Calculated properties

According to DFT (LDA), TiFe2Sn [Fm-3m] (constrained to the TiRu2Sn lattice) has a net magnetic moment μ of 0.00 Bohr magnetons per atom. At the DFT-PBEsol level, ordered In0.2Ga0.6Al0.2P [R3m] shows a hole eff. mass (directional harmonic avg.) of 0.278 m_e. At the DFT-r2SCAN level, NiZrF6 [Fm-3m] (-0.75% biaxial strain in the (001) plane) (remark: without LO-TO splitting) shows a highest phonon wavenumber at q = 0 (without LO–TO splitting) of 682 cm^-1. At the PET-OMat-S (machine-learned potential) level, LiScAuTl [F-43m] (remark: without LO-TO splitting) shows a highest phonon wavenumber at q = 0 (without LO–TO splitting) of 314 cm^-1. According to DFT-PBEsol, HfPtCu4 [F-43m] has a bulk elastic modulus of 196 GPa. According to DFT (LDA), PtN2O2 [R-3m] (remark: doubtful: it relaxed to a cell whose proportions differ from the given one's by over 8%) has an E_form of -0.46 eV atom⁻¹. According to GW (G₀W₀@PBE), CdGa4P4Se [R3m] (+1% uniaxial deformation along [0001], cell otherwise fixed) has a calculated band gap of 1.98 eV. According to optB88-vdW, Ti3S5Se [R3] has a mean atomic volume of 19.7 Å³ per atom. Experimentally, CoP2O6 (C2/c) has a volume of 11.84 Å³/atom (diffraction). According to PET-OMat-S (machine-learned potential), CoP2O6 [P-31m] (remark: not the ground state) has a mean atomic volume of 9.0 Å³ per atom. At the DFT-r2SCAN level, KPtO6I [P312] (+0.75% biaxial strain parallel to (11-20)) shows an εs of 6.9. At the WC level, Mg2CuAgSb2 [P-4m2] shows an electronic density of states near the Fermi level (within about 0.4 eV) of 0.139 states/eV per atom and an enthalpy of mixing ΔH_mix from the F-43m end members MgAgSb and MgCuSb of 4.931 meV atom⁻¹. At the DFT-HSE06 level, Mo2Cr3Fe [R-3m] ([11-20] axis strained uniaxially by -3%) shows an electronic density of states near the Fermi level (within about 0.2 eV) of 0.710 states/eV per atom, an elastic strain energy of 8.977 meV atom⁻¹ and a σ_uniaxial (tensile > 0) of -8.069 GPa. According to HLE16, Rb4Se3S [P3m1] has an orientationally averaged electronic relative permittivity εr,∞ of 2.652 and a long-wavelength refractive index n∞ averaged over polarisation directions of 1.629. At the vdW-DF3-opt1 level, CsCdP [P63/mmc] shows a G_Hill of 20.25 GPa, a VRH Young's modulus of 50.28 GPa, an elastic stiffness constant C11 of 81.03 GPa, an elastic stiffness constant C12 of 30.00 GPa and an elastic stiffness constant C13 of 11.36 GPa. At the DFT-PBEsol level, MgZn5S3Se3 [P3m1] (constrained to the CdZn5S3Se3 lattice) shows a calculated lowest direct bandgap of 1.362 eV. At the DFT-HSE06 level, NaIn2GaCl4 [P2/m] shows a calculated lowest direct bandgap of 1.988 eV. According to DFT-HSE06, YBO3 [P21/m] (constrained to the LaBO3 lattice) has a calculated band gap of 5.80 eV. According to DFT-PBEsol, Sr2CuInO3S [P4/nmm] (+1.6% biaxial strain parallel to (001)) (remark: without LO-TO splitting) has a highest phonon wavenumber at q = 0 (without LO–TO splitting) of 606 cm^-1. According to DFT (LDA), BaHBrCl [Pm] (+1% biaxial strain parallel to (001)) has a calculated lowest direct bandgap of 4.675 eV. According to DFT-HSE06, akimotoite (MgSiO3) [R-3] (+4.5% shear strain between [11-20] and [0001]) has a frequency of the lowest Γ-point optical mode (negative values denote imaginary frequencies) of 277.0 cm^-1. In the lab, Ca3NAs (Pnma) shows a volume of 21.45 Å³/atom (diffraction). At the DFT-r2SCAN level, Ca3NAs [P63/mmc] shows a mean atomic volume of 22.0 Å³ per atom. At the DFT-r2SCAN level, ordered In0.25Al0.75P [Amm2] (at a pressure of 6 GPa) shows a calculated band gap of 1.55 eV. According to DFT-r2SCAN, Y6AsPSe4 [C2/m] has a calculated band gap of 0.00 eV. According to DFT-HSE06, NaAlS2 [C2/c] (constrained to the InAlS2 lattice) has a calculated band gap of 3.76 eV.